## CaMgGa2Al (space group I-4m2)
WC results
remark: doubtful: it includes the strain energy of another functional's geometry
formation energy from the elements: -0.38 eV atom⁻¹

## Ag₂CuSn (space group P3m1)
LDA+SOC results
remark: doubtful
Fermi velocity averaged over the Fermi surface: 9.196 10⁵ m/s

## GeSeTe (space group Immm), external pressure of 4.5 GPa
r2SCAN+D3(BJ) results
mean atomic volume: 26.8 A^3/atom

## B2 PbSe, external pressure of 6 GPa
SCAN results
mean atomic volume: 24.0 A^3/atom
measured: PbSe (Fm-3m) at ambient pressure: volume 28.67 Å³/atom (298 K, diffraction)